Calculated properties

crystal; symmetry; system; measured; theory; remark; result
Mn1 S2 Zn1; P3m1, #156; AFM, alternating (10-11) planes; -; LDA; -; largest local magnetic moment (spin contribution) 3.922 Bohr magnetons
Gd6 O12 U1; R-3, #148; -; -; LDA; -; largest local magnetic moment (spin contribution) 6.886 Bohr magnetons
O3 Pb1 V1; P21/m, #11; AFM, alternating (010) planes; -; PBEsol; -; "largest local magnetic moment (spin contribution) 0.697 Bohr magnetons; energy relative to the solution obtained from ferromagnetic initial spins 20.46 meV per V atom"
Mn1 Ni1 O8 Sb2; Cmmm, #65; -; -; r²SCAN; -; largest local magnetic moment (spin contribution) 2.865 Bohr magnetons
Fe-langasite Sr3Fe3Si2SbO14; -; UUD spin structure; Sr3Fe3Si2SbO14 (P321): ordered moment = 4.31 μB (for Fe, 1.8 K, neutron powder diffraction); r²SCAN; -; "largest local magnetic moment (spin contribution) 3.732 Bohr magnetons; energy referenced to the calculation started from parallel spins -24.04 meV per Fe atom"
Am1 O2; I41/amd, #141; -; -; r2SCAN-L; -; "largest local magnetic moment (spin contribution) 5.294 Bohr magnetons; energy relative to the fluorite phase 209.7 meV/atom"
Mg7 Mn1 O8; P4/mmm, #123; -; -; TASK; -; "largest local magnetic moment (spin contribution) 4.576 Bohr magnetons; optical transition energy (median) 13.89 eV"
Fe3 N8; R-3m, #166; parallel spin alignment; -; PBEsol; -; "largest local magnetic moment (spin contribution) 1.038 Bohr magnetons; DOS within ~0.4 eV of E_F 0.691 states/eV per atom; spin polarization ratio near the Fermi energy -72.23 %"
Cu2VAlO4; P-3m1; -; -; HSE06; -; largest local magnetic moment (spin contribution) 1.823 Bohr magnetons
Te2 V1; P63mc, #186; +1.5% isotropic strain within the (0001) plane; -; HSE06; -; largest local magnetic moment (spin contribution) 1.807 Bohr magnetons
F6 Mg1 Mn1 Rb2; P4/mmm, #123; +1.5% isotropic strain within the (001) plane; -; PBEsol+SOC; not the ground state; "largest local magnetic moment (spin contribution) 4.561 Bohr magnetons; highest atom-resolved orbital moment m_L in absolute value 0.000 Bohr magnetons"
C6H8Cl6Cu2N4; P-1, #2; -2.4% isotropic strain within the (001) plane; -; HSE06+D3(BJ); not the ground state; largest local magnetic moment (spin contribution) 0.639 Bohr magnetons
As2 Cu1 O4; P42/mbc, #135; +0.75% isotropic strain within the (110) plane; -; rev-vdW-DF2; -; "largest local magnetic moment (spin contribution) 0.608 Bohr magnetons; elastic strain energy 0.427 meV/atom; average in-plane normal stress (+ tensile, − compressive) 0.829 GPa"
ferberite (FeWO4); -; +2.25% isotropic strain within the (001) plane; unstrained FeWO4 (P2/c): ordered moment = 4.75 μB (for Fe, 30 K, neutron powder diffraction); HSE06; -; largest local magnetic moment (spin contribution) 3.687 Bohr magnetons
Fe1 La1 O3; P4mm, #99; -; Fe1 La1 O3 (orthorhombic perovskite, Pnma): ordered moment = 4.6 μB (for Fe); MGGAC; -; largest local magnetic moment (spin contribution) 4.018 Bohr magnetons
Co1 Cs5 O2 Se1; P4/mmm, #123; -; -; LDA+U; -; largest local magnetic moment (spin contribution) 1.794 Bohr magnetons
Cs2NaFeBr6; Fm-3m; -; -; mBEEF; not the ground state; largest local magnetic moment (spin contribution) 3.953 Bohr magnetons
Ta2 Te8 V1 W1; P3m1, #156; -; -; r2SCAN+rVV10; -; largest local magnetic moment (spin contribution) 1.273 Bohr magnetons
F6 Ni1 Sn2; P-3, #147; AFM, alternating (0001) planes; -; B3LYP; -; largest local magnetic moment (spin contribution) 1.770 Bohr magnetons
C10H24Cu2N4O8; P-1; -; -; HISS; not the ground state; largest local magnetic moment (spin contribution) 0.749 Bohr magnetons
Pt2 Si2 U1; I4/mmm, #139; -; Pt2 Si2 U1 (P4/nmm): ordered moment = 1.67 μB (for U); optB88-vdW+SOC; -; "largest local magnetic moment (spin contribution) 1.761 Bohr magnetons; highest atom-resolved orbital moment m_L in absolute value 2.174 Bohr magnetons"
LaMnGe; Pmmn; spins up-down-up-down; LaMnGe (P4/nmm): ordered moment = 3.58 μB (for Mn, 2 K, neutron powder diffraction); LDA; -; largest local magnetic moment (spin contribution) 2.652 Bohr magnetons
HfMoVTe6; P3m1; -; -; HSE06; -; largest local magnetic moment (spin contribution) 1.917 Bohr magnetons
Cu4 O3; I41/amd, #141; ε_biax = -2.4% in the (110) plane, all other strains zero; Cu4 O3 (I41/amd): ordered moment = 0.46 μB (for Cu, on Cu²⁺, the only magnetic site, by neutron diffraction, on a natural single crystal); HISS; -; largest local magnetic moment (spin contribution) 0.750 Bohr magnetons
Ag2 Mg1 Mn1 O4; P2/m, #10; -0.75% isotropic strain within the (001) plane; -; PBEsol; -; "largest local magnetic moment (spin contribution) 2.518 Bohr magnetons; elastic strain energy 1.056 meV/atom; average in-plane normal stress (+ tensile, − compressive) -1.968 GPa"
K3CrO4; I-42m; -; -; HSE06; -; largest local magnetic moment (spin contribution) 0.958 Bohr magnetons
Mo1 O6 V2; P-31m, #162; in the unit cell of Ta2MoO6; -; HSE06; -; largest local magnetic moment (spin contribution) 1.719 Bohr magnetons
Al1 Ba1 O4 Pr1; I4mm, #107; -; -; PBEsol; -; largest local magnetic moment (spin contribution) 1.901 Bohr magnetons
Hg1 Mg2 Mn1 Te4; P3m1, #156; -; -; HSE06; not the ground state; "largest local magnetic moment (spin contribution) 4.534 Bohr magnetons; optical transition energy (median) 5.464 eV"
Cr1 F6 Ni1; R-3, #148; -; -; r²SCAN; -; largest local magnetic moment (spin contribution) 1.824 Bohr magnetons
Au7 Co1 Si2; I4/mmm, #139; in the unit cell of CoPt7Si2; -; r²SCAN; -; largest local magnetic moment (spin contribution) 1.984 Bohr magnetons
Sr2FeNbO6; Fm-3m; -; -; HSE06; -; largest local magnetic moment (spin contribution) 4.229 Bohr magnetons